Calculations on BaSnO2 [P4mm, No. 99] with HSEsol yield a theoretical smallest direct gap of 1.965 eV. Calculations on 3R-WS2 [R3m, No. 160] with GW (G₀W₀@PBE) yield a theoretical smallest direct gap of 2.411 eV. In the lab, it shows a smallest direct gap of 2.06 eV (3R, 77 K, A exciton transition energy, exciton binding not added). Calculations on BaSrRu2O6 [Amm2, No. 38] (+0.5% [001] uniaxial strain) with vdW-DF-cx yield a volume of 12.7 Å³ per atom. Calculations on LuAu2In [Fm-3m] (+3% biaxial strain in the (001) plane, other dimensions held) with r²SCAN yield a density of states within about 0.2 eV of the Fermi level of 0.404 states/eV per atom, a mean Fermi velocity of 9.289 10⁵ m/s, an energy relative to the unstrained cell of 21.87 meV/atom and a mean in-plane stress, positive in tension of 5.699 GPa. Calculations on YLuO3 [R32, No. 155] with vdW-DF-cx yield a mean electron effective mass of 0.43 electron masses. Calculations on B-Nb2O5 [C2/c, No. 15] (-0.5% [100] uniaxial strain) with PBEsol yield a volume of 12.0 Å³ per atom. Experiment gives unstrained Nb2O5 (C2/c) a volume of 11.91 Å³/atom (diffraction). With SCAN, we obtain for Fe3Si [Pm-3n, No. 223] a net magnetic moment of 1.89 μB per atom. In the lab, Fe3Si (DO3, Fm-3m) shows a saturation moment per atom of 1.2 μB (extrapolated to 0 K). Calculations on GaAlO3 [R-3, No. 148] with PBEsol yield a volume of 9.1 Å³ per atom. Calculations on SiGe [R3m, No. 160] with PBE yield a volume of 22.0 Å³ per atom. With r²SCAN, we obtain for Mn3Co3Pt2 [P4mm, No. 99] (+2% biaxial strain parallel to (001), zero out-of-plane strain) (remark: not the ground state; doubtful) an energy relative to the unstrained cell of 11.07 meV/atom. With SevenNet-l3i5 (machine-learned potential), we obtain for TiZr2O6 [Immm, No. 71] a formation energy of -3.08 eV per atom. Calculations on MoO3 [Ama2] with PBE+D3(BJ) (remark: doubtful) yield a mean electron effective mass of 0.91 electron masses. With vdW-DF-cx, we obtain for Zn2NBr [P3m1, No. 156] a lowest optical phonon at the zone centre (negative if imaginary) of 78.71 cm⁻¹. With PBEsol, we obtain for LaAl3C3 [P63/mmc] (-2.4% biaxial strain in the (0001) plane) a volume of 12.8 Å³ per atom. With PET-MAD-S 1.6+D3(BJ) (machine-learned potential), we obtain for AlB2N2P [Cm, No. 8] ([001] axis strained by -1.5%, remaining dimensions unchanged) a lowest optical phonon at the zone centre (negative if imaginary) of 176.3 cm⁻¹. With HSE06@PBE, we obtain for BeCd4Zn3S8 [Pm, No. 6] a theoretical band gap of 2.74 eV.